Simulation summary

| Crystal | Space group | Case | Theory | Remark | Volume per atom [Å³ per atom] | lab value |
|---|---|---|---|---|---|---|
| Zn2SnTe2Se2 | P2 | at 6 GPa | HISS | - | 25.5 | - |
| NaNbO3 | P4mm | - | r²SCAN | - | 12.5 | NaNbO3 (Pbcm): volume = 11.92 Å³/atom (diffraction) |
| wurtzite zinc telluride | P6_3mc | +1% (11-20) biaxial strain | PBEsol+D3(BJ) | - | 28.1 | unstrained ZnTe (P63mc): volume = 27.59 Å³/atom (diffraction) |
| Cd3Hg2SSe4 | R3m | - | r²SCAN | - | 28.4 | - |
| gallium aluminum nitride (GaAl7N8) | Cmmm | - | GGA-PBEsol | - | 8.4 | - |
| Li2SrGeSe2S2 | Fmm2 | - | r2SCAN+SOC | - | 22.6 | - |
| Ga2B2AsBi3 | C2 | - | HSE06 | - | 23.3 | - |
| Ti3Mo2Cu intermetallic | P4/mmm | - | LDA | - | 14.5 | - |
| calcium zinc platinum germanide (CaZnPtGe2) | I-4m2 | - | optB86b-vdW | - | 18.7 | - |
| MnP-type iridium monosilicide | Pnma | - | r²SCAN | - | 14.2 | volume = 13.99 Å³/atom (diffraction) |
| Au2CuAgIn8 intermetallic | I4/mmm | - | r²SCAN | - | 23.0 | - |
| HfZrMoCu intermetallic | P4mm | - | SevenNet-0 (machine-learned potential) | doubtful: it relaxed to a cell whose proportions differ from the given one's by over 8% | 18.2 | - |